DFT results

We ran DFT-PBEsol on wurtsalt ZnZrN₂ [P3m1] and found that its lowest optical phonon frequency at Γ (imaginary shown as negative) is 99.26 cm^-1. When BaAg2Sn2 [I4/mmm] (-0.75% biaxial strain in the (100) plane) is calculated with TM, the D(E) averaged from about 0.2 eV below to about 0.2 eV above EF is 0.363 states/eV per atom, the ΔE vs. the undeformed cell is 1.364 meV/atom and the average in-plane stress (tensile positive) is -1.017 GPa. We ran r2SCAN-L on Ga1 Si1 Ti1 [Cmcm] (ε_biax = +2.4% in the (001) plane) and found that its D(E) averaged from about 0.2 eV below to about 0.2 eV above EF is 0.515 states/eV per atom, its ΔE vs. the undeformed cell is 8.249 meV/atom and its average in-plane stress (tensile positive) is 4.470 GPa. We ran GFN1-xTB (tight binding) on Ge1 Si1 Sn2 [Pmm2] (at a pressure of 2 GPa) and found that its V/N is 26.9 A^3/atom. We ran DFT-HSE06 on Nb1 Ru1 V1 [I4mm] and found that its V/N is 14.7 A^3/atom. We ran DFT-HSE06 on NaInO2 [R-3m] and found that its theoretical direct band gap is 3.682 eV. Experimentally, it has an optical gap of 3.85 eV (from a Tauc plot, at an unstated temperature, by diffuse reflectance, on a powder). We ran DFT-r2SCAN on Cd3 Mg1 Se1 Te3 [R3m] and found that its electron effective mass m* is 0.12 m_e. When Ga5PAs3Sb [R3m] (+1.5% uniaxial strain along [11-20]) is calculated with DFT-PBEsol, the lowest optical phonon frequency at Γ (imaginary shown as negative) is 37.48 cm^-1. When Pt2 Se6 Ti1 [P3̄m1] (at a pressure of 6 GPa) is calculated with rVV10 (remark: without LO-TO splitting), the ω_max(Γ) is 288 cm^-1. When Ca2ScBiO6 [R-3] is calculated with DFT-HSE06, the theoretical band gap is 4.07 eV. We ran DFT-PBEsol on InGaAl2P2Sb2 [P2] (-1.2% biaxial strain in the (001) plane) and found that its lowest optical phonon frequency at Γ (imaginary shown as negative) is 50.29 cm^-1. When C2 Mn1 N2 S2 [P1̄] is calculated with rVV10, the ΔHf is -0.04 eV per atom. When Be2 Hg1 S4 Zn1 [Cm] is calculated with SevenNet-l3i5 (machine-learned potential), the V/N is 18.7 A^3/atom. We ran DFT-HSE06 on delafossite AgInO2 [R-3m] (-2.4% uniaxial strain along [1-100]) and found that its lowest optical phonon frequency at Γ (imaginary shown as negative) is 80.55 cm^-1. When Cu1 Mg1 Se2 [Cm] is calculated with DFT-HSE06, the V/N is 23.3 A^3/atom. When Pb4 S1 Se2 Te1 [P2/m] is calculated with SevenNet-0 (machine-learned potential), the bulk modulus K is 42 GPa. When PdAu2In [P4/mmm] is calculated with PET-OMat-S (machine-learned potential), the bulk modulus K is 123 GPa. When Cd1 N6 [C2] (at a pressure of 10 GPa) is calculated with DFT-r2SCAN, the V/N is 11.0 A^3/atom. When Ca1 P2 Ru2 [I4/mmm] is calculated with DFT-HSE06, the V/N is 15.8 A^3/atom. When As1 F4 Rb1 [C2] is calculated with DD-RSH-CAM, the theoretical band gap is 9.41 eV. We ran PET-OMAD-S (machine-learned potential) on Ag2 Au1 Mg3 Pd6 [C2/m] and found that its polycrystalline shear wave velocity is 2.223 km/s and its elastic Debye temperature θD is 297.9 K. When Al2 Ga2 In1 N5 [Cm] is calculated with DFT-r2SCAN, the average electronic part of the relative permittivity is 5.273 and the n∞ (orientational average) is 2.296. When Cl1 F2 Rb1 [R3̄m] (fixed CsClF₂ cell) is calculated with r2SCAN+D4, the lowest optical phonon frequency at Γ (imaginary shown as negative) is 49.33 cm^-1, the average electronic part of the relative permittivity is 1.897, the n∞ (orientational average) is 1.377 and the optical birefringence (extraordinary minus ordinary) is 0.213. We ran DFT-HSE06 on Al1 Ca3 O1 [Pm3̄m] (-1% uniaxial deformation along [110]) and found that its lowest optical phonon frequency at Γ (imaginary shown as negative) is 151.6 cm^-1.